Computed values

rigid-ion Morse (force field) predicts that SnSiGe2O8 (Imm2) has a bulk modulus K of 263 GPa.
HSE03 predicts that the (100) surface plane of NbAs (niobium arsenide) (I4_1md) (5.2 Å thick) (remark: doubtful: the step to a band edge, which was taken from another method's bands, may not hold here) has a calculated energy band gap of 0.00 eV. As measured, bulk NbAs (I41md) has a band gap of 0 eV (a metal, no gap).
r²SCAN gives a (111)-cut slab of Au (thickness ~12 Å, Pt replacing the outermost Au atoms) a work function φ of 5.84 eV.
LDA gives a neutral nitrogen vacancy (V_N) in Ca2NI (R-3m) (28 atoms/cell) a calculated width of the largest electronic gap close to EF of 0.931 eV and a calculated energy gap between occupied and unoccupied states of 0.000 eV.
HSE06 gives neutral lead on the titanium site (Pb_Ti) (site 1 of 2) in CaPbTi2O6 (calcium lead titanium oxide) (P4mm) (40 atoms/cell) a calculated width of the largest electronic gap close to EF of 3.230 eV and a calculated energy gap between occupied and unoccupied states of 3.230 eV.
LAK gives the (010) surface of Ge2Sb2Te5 (Cm) (12.0 Å film) (remark: doubtful: it includes the strain energy of another functional's geometry) a surface formation energy of 0.09 J/m^2.
HSEsol gives Li2TaNbO6 (R3) (remark: doubtful: it includes the strain energy of another functional's geometry) a formation energy referenced to the R3c phases of LiTaO3 and LiNbO3 of 2.129 meV atom⁻¹.
r²SCAN predicts that the (0001) surface plane of hexagonal Gd2O3 (P-3m1) (11.7 Å thick) (remark: doubtful: it includes the strain energy of another functional's geometry) has a surface formation energy of 0.88 J/m^2.
PET-OMat-S (machine-learned potential) gives a neutral nitrogen vacancy (V_N) (next to 6 Li and 1 Mo) in Li12WMoN8 (lithium tungsten molybdenum nitride) (P-4m2) (supercell size: 44 atoms, reference: pure elements) a ΔEf of 3.10 eV.
PBEsol gives the (100) surface of SiO2 (Pna21) (10.2 Å film) a valence band maximum below the vacuum level of 6.92 eV. In experiments on SiO2 (amorphous), the ionisation energy is 9.4 eV.
LDA gives the (010) surface plane of orthorhombic SnS (Pnma) (8.1 Å thick) a surface formation energy of 0.57 J/m^2.
HSE06@PBE predicts that the (11-20) surface plane of ordered Ga0.75Al0.25N (P3m1) (6.4 Å thick) has a valence band maximum below the vacuum level of 6.75 eV.
SevenNet-l3i5 (machine-learned potential) predicts that Cd2InGa3O8 (cadmium indium gallium oxide) (R-3m) has a formation enthalpy of -1.58 eV atom⁻¹.
HSE06@PBE predicts that a nanosheet of BiSbSeTe2 (P2_1/m) (thickness of 3 layers) has a valence band maximum below the vacuum level of 5.04 eV.
PBEsol gives a neutral oxygen vacancy (V_O) (site 1 of 2) in ZrHfSi2O8 (I-4m2) (supercell size: 36 atoms, reference: pure elements) (remark: doubtful: it includes the strain energy of another functional's geometry) a ΔEf of 5.93 eV.
PBEsol0 predicts that Cu2CdSnTe4 (I-42m) (remark: doubtful) has a calculated width of the largest electronic gap close to EF of 1.258 eV.
PBEsol predicts that CoAuSi2 (cobalt gold silicide) (Pmn2_1) has a volume of 13.8 Å^3/atom.
PBE0@PBE gives the (110) surface plane of ordered Ge0.5Si0.5O2 (C222_1) (5.0 Å thick) a valence band maximum below the vacuum level of 10.17 eV.
MACE-MPA-0 (machine-learned potential) predicts that TiMo3N2 (titanium molybdenum nitride) (Imm2) has a lowest q = 0 optical phonon frequency ν_opt (minus sign if imaginary) of 97.09 1/cm.
PET-OMat-S (machine-learned potential) predicts that a neutral magnesium vacancy (V_Mg) in MgCd2ZnS4 (magnesium cadmium zinc sulfide) (P3m1) (supercell size: 32 atoms, reference: pure elements) has a ΔEf of 5.41 eV.
revPBE gives the (001) surface plane of rocksalt TiC (Fm-3m) (10.7 Å thick) a DOS near EF (about ±0.2 eV) of 0.157 states/eV per atom.
r²SCAN predicts that zirconium incorporated on the tantalum sublattice (Zr_Ta) in TiTa2NbAl12 intermetallic (Pmmm) (1-in-4 replacement) has a DOS near EF (about ±0.4 eV) of 0.260 states/eV per atom.
rVV10 predicts that Zr5AlSn3 (P63/mcm) has a DOS near EF (about ±0.4 eV) of 0.634 states/eV per atom.
HSEsol predicts that the (001) surface plane of MgO (magnesium oxide) (Fm-3m) (12.6 Å thick) has an electron affinity χ of 1.13 eV. Experiment gives MgO (Fm-3m) an electron affinity of 1 eV.
PBE gives scandium incorporated on the zirconium sublattice (Sc_Zr) (site 2 of 2) in Zr3MoC4 (zirconium molybdenum carbide) (C2/m) (8.33% Sc substitution) a DOS near EF (about ±0.4 eV) of 0.319 states/eV per atom.
PET-OMat-S (machine-learned potential) gives Sc2ZnSe4 spinel a volume of 24.3 Å^3/atom.
WC gives Ta2NbSi6 (tantalum niobium silicide) (C222) a DOS near EF (about ±0.4 eV) of 0.308 states/eV per atom.
SCAN gives bismuth incorporated on the germanium sublattice (Bi_Ge) in GeSi2N4 (Cc) (1-in-4 replacement) a calculated width of the largest electronic gap close to EF of 1.569 eV and a calculated energy gap between occupied and unoccupied states of 0.253 eV.
PBE+D3(BJ) predicts that a sheet of HfSeTe (P3m1) (2 layers) has an energy of cleavage of 0.48 J/m^2.
PBE gives FeCo2Ni intermetallic (R3m) a lattice constant a of 2.491 Å, a cell parameter along the c axis of 24.68 Å, a volumetric mass density of 8.730 g/cm³, an average nearest-neighbour interatomic distance of 2.472 Å and an average distance between Co and its 12 nearest neighbours of 2.492 Å.
HSE06@PBE predicts that MgCd2Te3 (magnesium cadmium telluride) (P3m1) has a calculated energy band gap of 1.68 eV.
PBEsol gives the (001) surface plane of perovskite CrYO3 (7.8 Å thick) (remark: not the ground state) a surface formation energy of 1.67 J/m^2.